Calculated properties

We ran MACE-MPA-0 (machine-learned potential) on the (110) surface of HfPd$_{4}$Zn$_{5}$ intermetallic (P4/mmm, no. 123) (6.5 Å thin film) and found that its specific surface energy is 1.25 J/m^2.
We ran PET-MAD-S 1.6 (machine-learned potential) on IrPd3As8 (R-3) and found that its C$_{44}$ is 75.81 GPa, its Poisson's ratio (Voigt–Reuss–Hill average) is 0.279, its v$_{L}$ (polycrystal) is 4.974 km/s, its transverse elastic wave velocity in the polycrystal is 2.756 km/s and its Debye temperature Θ$_{D}$ from the average sound velocity is 347.3 K.
In experiments on Ta2Co (I4/mcm), the volume is 15.49 Å³/atom (diffraction). When Ta$_{2}$Co intermetallic (I4/mcm, no. 140) is calculated with r2SCAN+rVV10, the V/N is 15.2 Å³/atom.
When Pd$_{2}$AuBi$_{4}$ intermetallic (R$\bar{3}$m, no. 166) is calculated with PBEsol, the average DOS within approximately ±0.4 eV of the Fermi level is 0.419 states/eV per atom.
When the (001) surface of HoAu$_{2}$ intermetallic (I4/mmm, no. 139) (4.5 Å thin film) is calculated with MACE-MPA-0 (machine-learned potential), the specific surface energy is 0.90 J/m^2.
We ran HSE06 on the (001) surface of CaZnP (calcium zinc phosphide) (C2/m, no. 12) (18.8 Å thin film) and found that its average nearest-neighbor distance is 2.620 Å, its height difference between the highest and lowest nuclei in the film is 16.41 Å and its smallest interatomic separation is 2.482 Å.
When Sc$_{2}$IrNi$_{3}$ intermetallic (R$\bar{3}$m, no. 166) is calculated with PBEsol, the V/N is 13.9 Å³/atom.
When Cu$_{2}$ZnGa$_{2}$S$_{5}$ (copper zinc gallium sulfide) (Cm, no. 8) is calculated with AM05 (remark: doubtful: it includes the strain energy of another functional's geometry), the formation energy from the elements is -0.55 eV/atom.
We ran HSE06 on Al substituting for Ge (site 6 of 8) in Ge4Si3 (Cm) (1 in 24) and found that its calculated largest gap near E$_{F}$ is 0.860 eV and its calculated HOMO-LUMO energy gap ΔE$_{HL}$ is 0.000 eV.
When MnFe$_{2}$Pt$_{4}$Ni$_{4}$ intermetallic (Immm, no. 71) is calculated with PBEsol, the magnetic moment per atom is 1.11 Bohr magnetons per atom.
When the C$_{2}$Hf$_{2}$N$_{3}$Zr$_{3}$ (001) surface (I4/mmm, no. 139) (11.4 Å thin film) is calculated with HSE06 (remark: doubtful: it includes the strain energy of another functional's geometry), the specific surface energy is 1.36 J/m^2.
When a Zr substitutional on Ti (Zr$_\text{Ti}$) in TiNb$_{3}$ intermetallic (P4/mmm, no. 123) (on 1 of 8 sublattice sites) is calculated with r2SCAN, the lattice parameter along the a axis is 4.662 Å, the lattice parameter c is 3.291 Å, the average of the 8 shortest interatomic distances from the doping site is 2.904 Å and the atomic volume change ΔΩ/Ω$_{0}$ is 0.908 %.
When a Cl substitutional on S (Cl$_\text{S}$) (site 1 of 3) in Mo$_{3}$S$_{3}$Se$_{5}$W (Pm, no. 6) (on 1 of 6 sublattice sites) is calculated with HSE06+D3(BJ) (remark: doubtful: it includes the strain energy of another functional's geometry), the energy of substitution is 1.54 eV.
When a sheet of Ti3Se2 (I4/mmm) (2 layers) is calculated with rVV10, the energy of cleavage is 0.51 J/m^2.
We ran SevenNet-l3i5 (machine-learned potential) on Zr$_{3}$Rh$_{2}$PdAl$_{3}$ intermetallic (P$\bar{6}$2m, no. 189) and found that its formation energy from the elements is -0.84 eV/atom.
When As substituting for Bi in Hf2Ni2GaBi (Fdd2) (1 in 4) is calculated with PBEsol, the calculated largest gap near E$_{F}$ is 0.413 eV and the calculated HOMO-LUMO energy gap ΔE$_{HL}$ is 0.413 eV.
We ran HISS on a Ni substitutional on Au (Ni$_\text{Au}$) in La$_{2}$Au intermetallic (Pnma, no. 62) (on 1 of 8 sublattice sites) and found that its average DOS within approximately ±0.4 eV of the Fermi level is 0.729 states/eV per atom.
When the (11-20) surface of Co4PtNi3 (R3m) (5.1 Å film) is calculated with r2SCAN, the magnetic moment per atom is 1.30 Bohr magnetons per atom.
When NbMoO$_{4}$ (niobium molybdenum oxide) (I$\bar{4}$m2, no. 119) is calculated with PBEsol, the calculated band gap is 0.00 eV.
When the (10-10) surface of La2Pd4InAl (P-3m1) (3.9 Å film) is calculated with PBEsol (remark: doubtful), the E$_{vac}$ − E$_{F}$ is 3.19 eV.
We ran SCAN+rVV10 on a neutral Ti monovacancy (V$_\text{Ti}$) in Ca$_{2}$TiO$_{4}$ (calcium titanium oxide) (Fddd, no. 70) (28-atom supercell) (remark: doubtful: the run may have ended in a false, metastable or unconverged electronic or spin state) and found that its net spin magnetisation per cell is 4 μ_B and its highest spin moment of any atom is 0.831 μ_B.
We ran PBEsol on the B2 AgSc (110) surface (Pm$\bar{3}$m, no. 221) (14.4 Å thin film) and found that its E$_{vac}$ − E$_{F}$ is 3.67 eV.
When U$_{2}$Ir$_{2}$Sn intermetallic (P4/mbm, no. 127) is calculated with LDA, the calculated band gap is 0.00 eV.
When C-site B in C4 Co1 Li1 O4 (P-43m, no. 215) (doped with 6.25% boron) is calculated with r2SCAN, the lattice parameter along the a axis is 5.526 Å, the ⟨d$_{NN}$⟩ at the dopant site is 1.229 Å and the atomic volume change ΔΩ/Ω$_{0}$ is -1.872 %.